DFT results

| Crystal | Symmetry | System | experiment | Functional | Remark | Result |
|---|---|---|---|---|---|---|
| NbCu | R-3m, #166 | - | - | DFT (PBEsol) | - | density of states within about 0.2 eV of the Fermi energy 0.856 states/eV per atom; average Fermi velocity 5.354 10⁵ m/s |
| L10 NiFe | P4/mmm | +1.6% uniaxial strain along [001] | unstrained Fe0.5Ni0.5 (alloy, Fm-3m): ordered moment 2.6 μB (for Fe, neutron diffraction and magnetometry) | r2SCAN+rVV10 | - | density of states within about 0.2 eV of the Fermi energy 0.576 states/eV per atom; average Fermi velocity 5.439 10⁵ m/s; spin polarization near the Fermi level -55.68 %; max. atomic spin moment ms 2.903 μB; E(ε) − E(0) 1.469 meV atom⁻¹; uniaxial stress σ (positive in tension) 3.279 GPa |
| B1 germanium carbide | - | - | - | DFT-LDA | - | density of states within about 0.2 eV of the Fermi energy 0.414 states/eV per atom; average Fermi velocity 6.872 10⁵ m/s; energy relative to the P63/mmc phase 221.0 meV atom⁻¹ |
| NbO2 | P42/mnm | on the lattice of VO2 | - | BLYP | - | density of states within about 0.2 eV of the Fermi energy 0.538 states/eV per atom |
| Nb3MoN4 | Pm-3m, #221 | - | - | WC | doubtful | density of states within about 0.2 eV of the Fermi energy 0.524 states/eV per atom |
| Cd3B2Ge3C2 | P-6m2, #187 | under 4.5 GPa pressure | - | r2SCAN meta-GGA | - | density of states within about 0.2 eV of the Fermi energy 0.306 states/eV per atom |
| MnGaGe | P4/nmm, #129 | under biaxial strain of -1% in the (100) plane | unstrained MnGaGe (Cu2Sb type, P4/nmm): ordered moment 1.66 μB (for Mn, M(I) site) | DFT-LDA | - | density of states within about 0.2 eV of the Fermi energy 0.497 states/eV per atom; spin polarization near the Fermi level 18.15 %; max. atomic spin moment ms 2.434 μB |
| calcium iron arsenide | I4/mmm, #139 | constrained to the BaFe2As2 lattice | unstrained CaFe2As2 (I4/mmm): ordered moment 0.8 μB (for Fe) | DFT (PBE) | - | density of states within about 0.2 eV of the Fermi energy 0.836 states/eV per atom; spin polarization near the Fermi level -22.03 %; max. atomic spin moment ms 2.444 μB |
| Cs2AuInBr6 | Fm-3m | at 1.5 GPa | - | PW91 | - | density of states within about 0.2 eV of the Fermi energy 0.163 states/eV per atom |
| marcasite-type chromium diantimonide | - | - | ordered moment 1.94 μB (marcasite, for Cr, neutron diffraction) | vdW-DF-C09 | not the ground state | density of states within about 0.2 eV of the Fermi energy 0.625 states/eV per atom; spin polarization near the Fermi level -76.87 %; max. atomic spin moment ms 2.038 μB |
| ordered TiSi0.5Ge0.5 | Pmmm, #47 | under biaxial strain of +1% in the (001) plane | - | SCAN | - | density of states within about 0.2 eV of the Fermi energy 0.527 states/eV per atom |
| PtNi3Si4 | Pm, #6 | - | - | DFT-LDA | - | density of states within about 0.2 eV of the Fermi energy 0.279 states/eV per atom |
| dichromium tritelluride | R-3, #148 | under biaxial strain of -0.5% in the (11-20) plane | Cr2Te3 (P-31c): ordered moment 2.78 μB (for Cr, the largest of three Cr sites, by neutron scattering, on a single crystal) | DFT (PBEsol) | - | density of states within about 0.2 eV of the Fermi energy 0.357 states/eV per atom; spin polarization near the Fermi level 66.23 %; max. atomic spin moment ms 2.973 μB; E(ε) − E(0) 0.375 meV atom⁻¹; average in-plane stress (σxx + σyy)/2 (tensile > 0) -0.461 GPa |
| silver indium ditelluride | R3m, #160 | - | - | vdW-DF-cx | - | density of states within about 0.2 eV of the Fermi energy 0.186 states/eV per atom; average Fermi velocity 3.521 10⁵ m/s |
| ordered FeS0.5Se0.5 | P4mm, #99 | - | - | r2SCAN+rVV10 | doubtful | density of states within about 0.2 eV of the Fermi energy 0.537 states/eV per atom; average Fermi velocity 3.017 10⁵ m/s |
| Ga3V2As3 | R32, #155 | - | - | r2SCAN meta-GGA | - | density of states within about 0.2 eV of the Fermi energy 0.405 states/eV per atom; spin polarization near the Fermi level 18.10 %; max. atomic spin moment ms 1.729 μB |
| B2 cobalt monoaluminide | Pm-3m, #221 | - | Young's modulus 300 GPa (B2, 250 K) | r2SCAN meta-GGA | - | density of states within about 0.2 eV of the Fermi energy 0.344 states/eV per atom; average Fermi velocity 2.960 10⁵ m/s; Voigt–Reuss–Hill shear modulus 133.6 GPa; E_VRH 327.4 GPa; elastic stiffness constant C11 330.9 GPa; elastic stiffness constant C12 132.7 GPa |
| Li2AgHF2 | P-3m1, #164 | under biaxial strain of +1.5% in the (0001) plane | - | DFT (PBEsol) | doubtful | density of states within about 0.2 eV of the Fermi energy 0.070 states/eV per atom |
| PbSi3C2Ge2 | P3m1 | - | - | vdW-DF-cx | - | density of states within about 0.2 eV of the Fermi energy 0.160 states/eV per atom |
| BaHf3O6 | P4/mmm | - | - | DFT (PBEsol) | - | density of states within about 0.2 eV of the Fermi energy 0.503 states/eV per atom |
| ZrCrN2 | P4/mmm, #123 | under biaxial strain of +1.5% in the (001) plane | - | DFT-LDA | - | density of states within about 0.2 eV of the Fermi energy 0.360 states/eV per atom; average Fermi velocity 5.669 10⁵ m/s; spin polarization near the Fermi level 25.41 %; max. atomic spin moment ms 2.897 μB; E(ε) − E(0) 8.890 meV atom⁻¹; average in-plane stress (σxx + σyy)/2 (tensile > 0) 8.720 GPa |
| Ru5Ni | P-6m2 | - | - | WC | - | density of states within about 0.2 eV of the Fermi energy 0.945 states/eV per atom |
| TaHf3N4 | R-3m, #166 | under 1.5 GPa pressure | - | DFT (PBE) | - | density of states within about 0.2 eV of the Fermi energy 0.338 states/eV per atom |
| MgHfTa2 | Pmm2, #25 | under 8 GPa pressure | - | revPBE | - | density of states within about 0.2 eV of the Fermi energy 0.893 states/eV per atom |